Crystal & Symmetry & System & experimental value & Functional & Result \\
\hline
matlockite-type BaIF & P4/nmm, tetragonal & - & BaIF (P4/nmm): density = 5.45 g/cm³ (Eu-doped) & PBE0 & theoretical minimum vertical gap between the valence and conduction bands 5.74 eV; theoretical E_gap with SO coupling 5.37 eV; ρ_calc 5.30 g cm⁻³; decomposition energy (negative if stable) -42 meV/atom \\
MnVO3 & Pna2_1, orthorhombic & - & - & r2SCAN+U & theoretical minimum vertical gap between the valence and conduction bands 0.42 eV \\
CsIClF3 & Immm, orthorhombic & - & - & HSE06 & theoretical minimum vertical gap between the valence and conduction bands 3.67 eV \\
SrCaNCl & R-3m, rhombohedral & - & - & HSE06 & theoretical minimum vertical gap between the valence and conduction bands 3.13 eV \\
KLa2NbO6 & C2/m, monoclinic & - & - & HSE06 & theoretical minimum vertical gap between the valence and conduction bands 5.27 eV \\
Ac2O2Te & I4/mmm, tetragonal & - & - & HSE06 & theoretical minimum vertical gap between the valence and conduction bands 3.07 eV \\
Lu4Cu3AuO12 & Pm, monoclinic & - & - & r2SCAN & theoretical minimum vertical gap between the valence and conduction bands 1.23 eV \\
K2CuAuCl6 & C2/m & - & - & HSE06 & theoretical minimum vertical gap between the valence and conduction bands 0.61 eV \\
LiInGeSe4 & I-4, tetragonal & - & - & HSE06 & theoretical minimum vertical gap between the valence and conduction bands 2.86 eV \\
Cs3AuSe & R3c, rhombohedral & - & - & HSE06 & theoretical minimum vertical gap between the valence and conduction bands 2.38 eV \\
Al2SiO5 & P-1, triclinic & - & Al2SiO5 (Pnma): band gap = 9.1 eV (single crystal, XPS valence edge plus core-level electron energy loss onset) & HSE06 & theoretical minimum vertical gap between the valence and conduction bands 6.86 eV \\
Sr2Br3 & P63mc & - & - & HSEsol & theoretical minimum vertical gap between the valence and conduction bands 1.27 eV; ρ_calc 4.29 g cm⁻³; decomposition energy (negative if stable) 26 meV/atom \\
IrSeI & P3m1, trigonal & - & - & HSE06 & theoretical minimum vertical gap between the valence and conduction bands 1.55 eV \\
Li2MgCr2O5 & C2, monoclinic & - & - & r2SCAN+U & theoretical minimum vertical gap between the valence and conduction bands 3.38 eV \\
LaZn3P3 & R3m, rhombohedral & - & - & HSE06 & theoretical minimum vertical gap between the valence and conduction bands 1.54 eV \\
KCu3Te2 & R-3m, rhombohedral & nonmagnetic calculation & - & HSE06+D3 & theoretical minimum vertical gap between the valence and conduction bands 1.23 eV; ρ_calc 6.22 g cm⁻³ \\